Computed values

| compound | space group | system | method | remark | result | experiment |
|---|---|---|---|---|---|---|
| tetragonal AgCu2AsSe4 | I-42m, No. 121 | - | SevenNet-l3i5 (machine-learned potential) | - | shear modulus (Hill average) 11.98 GPa; Young's modulus (Hill average) 33.39 GPa; elastic constant C11 65.07 GPa; elastic constant C12 49.97 GPa; elastic constant C13 45.91 GPa; elastic constant C33 58.84 GPa | - |
| Al3B2As4Sb | Cm | - | PET-MAD-S 1.6 (machine-learned potential) | - | shear modulus (Hill average) 56.06 GPa; Young's modulus (Hill average) 136.4 GPa; Poisson's ratio (Hill average) 0.217; Vickers hardness (empirical estimate) 8.465 GPa; longitudinal speed of sound in a polycrystal 5.965 km/s; transverse speed of sound in a polycrystal 3.587 km/s | - |
| orthorhombic Pt3Cu2Al intermetallic | Cmmm, No. 65 | - | EAM (force field) | doubtful: it relaxed to a cell whose proportions differ from the given one's by over 8% | shear modulus (Hill average) 54.44 GPa; Young's modulus (Hill average) 149.3 GPa; Poisson's ratio (Hill average) 0.371; longitudinal speed of sound in a polycrystal 4.194 km/s; transverse speed of sound in a polycrystal 1.900 km/s; elastic Debye temperature 267.4 K | - |
| hexagonal rubidium barium arsenide RbBaAs | P-62m, No. 189 | using the KBaAs cell parameters | SevenNet-0 (machine-learned potential) | - | shear modulus (Hill average) 8.92 GPa; Young's modulus (Hill average) 24.12 GPa; elastic constant C11 35.87 GPa; elastic constant C12 23.17 GPa; elastic constant C13 18.15 GPa; elastic constant C33 54.78 GPa | - |
| monoclinic WHf3S4Se4 | Cm, No. 8 | Cm-ordered, unlike-pair fraction 33% | PET-MAD-S 1.6 (machine-learned potential) | - | shear modulus (Hill average) 28.43 GPa; Young's modulus (Hill average) 70.89 GPa; highest zone-centre vibration of the computed cell 382.4 cm⁻¹; energy relative to the R3m order -45.90 meV/atom; Poisson's ratio (Hill average) 0.247; longitudinal speed of sound in a polycrystal 3.483 km/s | - |
| ZrFeCo4 | F-43m | - | SevenNet-0 (machine-learned potential) | - | shear modulus (Hill average) 48.15 GPa; Young's modulus (Hill average) 133.6 GPa; elastic constant C11 248.8 GPa; elastic constant C12 172.3 GPa; elastic constant C44 56.15 GPa; Poisson's ratio (Hill average) 0.387 | - |
| orthorhombic Ba2SnAsBi | Cmc21, No. 36 | - | MACE-MPA-0 (machine-learned potential) | - | shear modulus (Hill average) 13.04 GPa; Young's modulus (Hill average) 34.21 GPa; Poisson's ratio (Hill average) 0.312; longitudinal speed of sound in a polycrystal 2.843 km/s; transverse speed of sound in a polycrystal 1.485 km/s; elastic Debye temperature 147.1 K | - |
| cubic calcium mercury oxide Ca3HgO | Pm-3m, No. 221 | - | DFT (PBEsol) | doubtful | shear modulus (Hill average) 34.54 GPa; Young's modulus (Hill average) 85.69 GPa; elastic constant C11 87.12 GPa; elastic constant C12 38.95 GPa; Poisson's ratio (Hill average) 0.240; longitudinal speed of sound in a polycrystal 4.446 km/s | - |
| cubic WZn6 intermetallic | Fm-3m, No. 225 | - | PET-OMAD-S (machine-learned potential) | - | shear modulus (Hill average) 53.99 GPa; Young's modulus (Hill average) 139.1 GPa; elastic constant C11 157.3 GPa; elastic constant C12 85.49 GPa; elastic constant C44 71.00 GPa; Poisson's ratio (Hill average) 0.288 | - |
| rhombohedral Sr2NaO2I | R-3m, No. 166 | using the Sr2AgO2I cell parameters | SevenNet-l3i5 (machine-learned potential) | - | shear modulus (Hill average) 7.81 GPa; Young's modulus (Hill average) 22.21 GPa; elastic constant C11 76.49 GPa; elastic constant C12 32.42 GPa; elastic constant C13 30.40 GPa; elastic constant C33 89.28 GPa | - |
| orthorhombic Co3AlCu3 intermetallic | Imm2, No. 44 | - | EAM (force field) | - | shear modulus (Hill average) 42.22 GPa; Young's modulus (Hill average) 111.9 GPa; Poisson's ratio (Hill average) 0.325; longitudinal speed of sound in a polycrystal 4.609 km/s; transverse speed of sound in a polycrystal 2.348 km/s; elastic Debye temperature 340.1 K | - |
| rhombohedral niobium bismuth oxide NbBi6O12 | R-3, No. 148 | - | SevenNet-l3i5 (machine-learned potential) | - | shear modulus (Hill average) 33.19 GPa; Young's modulus (Hill average) 88.20 GPa; elastic constant C11 124.2 GPa; elastic constant C12 67.37 GPa; elastic constant C13 54.27 GPa; elastic constant C33 177.1 GPa | - |
| Rb2Cd2AsBi | P4mm | - | DFT (r2SCAN) | - | shear modulus (Hill average) 12.39 GPa; Young's modulus (Hill average) 31.43 GPa; elastic constant C11 50.18 GPa; elastic constant C12 11.12 GPa; elastic constant C13 13.38 GPa; elastic constant C33 31.48 GPa | - |
| Ga7AlP4Sb4 | R3m | - | SevenNet-l3i5 (machine-learned potential) | - | shear modulus (Hill average) 27.47 GPa; Young's modulus (Hill average) 70.74 GPa; elastic constant C11 95.05 GPa; elastic constant C12 37.52 GPa; elastic constant C13 34.27 GPa; elastic constant C33 97.09 GPa | - |
| LaAg2Ga2 | I4/mmm | - | PET-OMat-S (machine-learned potential) | - | shear modulus (Hill average) 25.17 GPa; Young's modulus (Hill average) 67.54 GPa; elastic constant C11 108.2 GPa; elastic constant C12 42.64 GPa; elastic constant C13 62.36 GPa; elastic constant C33 89.56 GPa | - |
| trigonal Ti3MoCo2 intermetallic | P-3m1, No. 164 | - | MACE-MPA-0 (machine-learned potential) | - | shear modulus (Hill average) 63.71 GPa; Young's modulus (Hill average) 171.2 GPa; elastic constant C11 263.2 GPa; elastic constant C12 138.8 GPa; elastic constant C13 142.6 GPa; elastic constant C33 265.5 GPa | - |
| scheelite-type calcium wolframate | - | - | MACE-MPA-0 (machine-learned potential) | - | shear modulus (Hill average) 12.74 GPa; Young's modulus (Hill average) 36.01 GPa; elastic constant C11 122.0 GPa; elastic constant C12 59.81 GPa; elastic constant C13 40.28 GPa; elastic constant C33 103.2 GPa | shear modulus 37.41 GPa (tetragonal, 293 K, Hill average of measured adiabatic single-crystal elastic constants), Young's modulus 96 GPa, C11 146 GPa (tetragonal, single crystal, 298 K), C12 55.4 GPa (single crystal, 293 K), C13 41 GPa (scheelite, single crystal, 298 K), C33 135.6 GPa (4.2 K, ultrasound velocities) |
| trigonal rubidium manganese bismuth chloride RbMnBiCl6 | P312, No. 149 | - | DFT (PBEsol) | - | shear modulus (Hill average) 5.69 GPa; Young's modulus (Hill average) 15.13 GPa; elastic constant C11 31.61 GPa; elastic constant C12 18.48 GPa; elastic constant C13 10.81 GPa; elastic constant C33 12.67 GPa | - |
| trigonal indium gallium aluminum phosphide In2GaAlP4 | P3m1, No. 156 | - | PET-OMAD-S (machine-learned potential) | - | shear modulus (Hill average) 34.62 GPa; Young's modulus (Hill average) 89.44 GPa; elastic constant C11 119.2 GPa; elastic constant C12 52.64 GPa; elastic constant C13 38.64 GPa; elastic constant C33 146.8 GPa | - |
| L12 LaPd3 | Pm-3m | - | DFT (PBEsol) | doubtful: differences from other cells or methods may come from unequal k-meshes, smearings or other settings | shear modulus (Hill average) 54.36 GPa; Young's modulus (Hill average) 143.2 GPa; elastic constant C11 195.6 GPa; elastic constant C12 98.39 GPa; elastic constant C44 58.56 GPa | - |
| Pb3SeTe2 | P-3m1 | - | DFT (r2SCAN) | - | shear modulus (Hill average) 27.05 GPa; Young's modulus (Hill average) 67.62 GPa; Poisson's ratio (Hill average) 0.250; longitudinal speed of sound in a polycrystal 3.181 km/s; transverse speed of sound in a polycrystal 1.836 km/s | - |
| cubic barium zirconium oxide | Pm-3m, No. 221 | - | PBEsol+U | - | shear modulus (Hill average) 98.03 GPa; Young's modulus (Hill average) 245.0 GPa; elastic constant C11 323.9 GPa; elastic constant C12 82.65 GPa; elastic constant C44 85.32 GPa | shear modulus 103 GPa (cubic perovskite), Young's modulus 240.5 GPa (polycrystal, 96% dense, 298 K) |
| tetragonal In4P3Bi | I-42m, No. 121 | - | DFT (PBEsol) | - | shear modulus (Hill average) 25.98 GPa; Young's modulus (Hill average) 67.54 GPa; elastic constant C11 79.56 GPa; elastic constant C12 44.51 GPa; elastic constant C13 44.94 GPa; elastic constant C33 78.54 GPa | - |
| Pd4Ag5 | C2/m | - | EAM (force field) | - | shear modulus (Hill average) 38.30 GPa; Young's modulus (Hill average) 105.2 GPa; Poisson's ratio (Hill average) 0.373; longitudinal speed of sound in a polycrystal 4.096 km/s; transverse speed of sound in a polycrystal 1.845 km/s; elastic Debye temperature 246.7 K | - |